Computed values

La3TaO7 in C2221 by DFT-HSE06 → calculated band-gap energy 5.15 eV; vs measured: La3TaO7 (orthorhombic weberite, Cmcm): band gap = 4.6 eV
wurtzite cadmium(II) selenide, under uniaxial strain of +0.75% in the [11$\bar{2}$0] direction by bond-order (force field) → mean atomic volume 27.7 Å^3/atom; vs measured: unstrained CdSe (P63mc): volume = 28.05 Å³/atom (diffraction)
BaSr$_{3}$Mg$_{2}$As$_{4}$ in Cm, No. 8 by vdW-DF → mean atomic volume 31.6 Å^3/atom
Sc$_{6}$Se$_{3}$Te$_{2}$O in C2/m, No. 12 by DFT-PBEsol → longitudinal sound speed in the polycrystalline material 4.935 km s⁻¹, polycrystalline shear wave velocity 2.707 km s⁻¹, θ$_{D}$ from elastic constants 332.0 K
SrPdF$_{6}$ in R$\bar{3}$m, No. 166 by PBEsol+DMFT → maximum long-time d-shell magnetic moment in the paramagnetic phase 0.070 μB, max. d-shell μ$_{inst}$ 1.010 μB
Ni$_{4}$LiSb in C2/m, No. 12 by MACE-MPA-0 (machine-learned potential) → enthalpy of formation -0.14 eV atom⁻¹
NbAu in Pmma, No. 51 by DFT-HSE06 (remark: without LO-TO splitting) → highest phonon wavenumber at q = 0 (without LO–TO splitting) 198 cm^-1
LaIrPt in P$\bar{6}$m2, No. 187 by DFT-PBEsol → enthalpy of formation -0.70 eV atom⁻¹
Al$_{8}$CoPtNi$_{2}$ in C2/m, No. 12 by WC → DOS near E$_{F}$ (about ±0.4 eV) 0.353 states/eV per atom
AgAlS$_{2}$ (silver thioaluminate) in P3m1, No. 156, +1.5% biaxial strain parallel to (11$\bar{2}$0) by HLE16 → calculated band-gap energy 2.75 eV; vs measured: unstrained AgAlS2 (chalcopyrite, I-42d): band gap = 3.13 eV
Al$_{2}$CO (aluminium monoxycarbide) in P$\bar{4}$m2, No. 115, -2% biaxial strain parallel to (001) by DFT-r2SCAN → total energy per atom referenced to zero strain 7.205 meV per atom, average in-plane normal stress (+ tensile, − compressive) -5.197 GPa
La$_{4}$PAsBiSb in P2/m, No. 10 by MACE-MPA-0 (machine-learned potential) → modulus of rigidity (Hill average) 33.81 GPa, Young's modulus (Voigt–Reuss–Hill average) 84.16 GPa, Poisson's ratio from the Hill-averaged bulk and shear moduli 0.245, longitudinal sound speed in the polycrystalline material 3.946 km s⁻¹, polycrystalline shear wave velocity 2.294 km s⁻¹, θ$_{D}$ from elastic constants 238.5 K
Ca2Sn3PbTe6 in C2 by DFT-HSE06 (remark: doubtful) → m$_{e}$* 0.14 m_e
RhSn$_{2}$ in I4/mcm, No. 140, +1% biaxial strain parallel to (001) by DFT-PBEsol → mean atomic volume 19.6 Å^3/atom; vs measured: unstrained RhSn2 (I4/mcm): volume = 19.37 Å³/atom (diffraction)
Sb$_{2}$S$_{5}$ (antimonic sulfide) in Fdd2, No. 43 by BLYP → m$_{h}$* (harmonic average over directions) 1.461 m_e
Nb$_{3}$Mo$_{2}$Ru in P4/mmm, No. 123, constrained to the V$_{3}$Mo$_{2}$Ru lattice by DFT-r2SCAN → DOS near E$_{F}$ (about ±0.2 eV) 0.546 states/eV per atom, direction-averaged Drude plasma frequency 6.918 eV, Drude plasma frequency for light polarized in the basal plane 7.382 eV, c-axis Drude plasma frequency 5.881 eV, direction-averaged resistivity scaling figure of merit (ρ$_{0λ}$) 7.728 10⁻¹⁶ Ω m², ρλ perpendicular to the c-axis 6.933 10⁻¹⁶ Ω m²
ZnCd3Sb8 in P1 by DFT-r2SCAN → m$_{e}$* 0.16 m_e
Mg$_{2}$La$_{2}$Li$_{2}$Si$_{3}$Ge in C2, No. 5 by vdW-DF2 → mean atomic volume 22.1 Å^3/atom
Cd$_{3}$HgSn$_{4}$S$_{4}$ in Cm, No. 8 by DFT-PBEsol (remark: doubtful: the cells may differ in a second way, such as a distortion that only some of them made, so their differences needn't come from the stated change) → mean atomic volume 24.2 Å^3/atom
3R-WS2 in R3m, -2.4% biaxial strain in the (0001) plane by r2SCAN+D3(BJ) → mean atomic volume 17.3 Å^3/atom; vs measured: unstrained WS2 (R3m): volume = 17.74 Å³/atom (diffraction)
SnGe$_{7}$Si$_{4}$ in P3m1, No. 156 by WC → mean atomic volume 23.2 Å^3/atom
Mn$_{2}$CdGe in I4mm, No. 107 by PET-OMat-S (machine-learned potential) → K$_{0}$ 39 GPa
H4GeNCl3 in R3, at 2 GPa by MACE-MPA-0+D3(BJ) (machine-learned potential) → mean atomic volume 15.1 Å^3/atom
Mg$_{5}$Co in P4/mmm, No. 123 by PBEsol+DMFT → maximum long-time d-shell magnetic moment in the paramagnetic phase 0.377 μB, max. d-shell μ$_{inst}$ 1.312 μB, quasiparticle mass enhancement factor m*/m$_{b}$ 1.419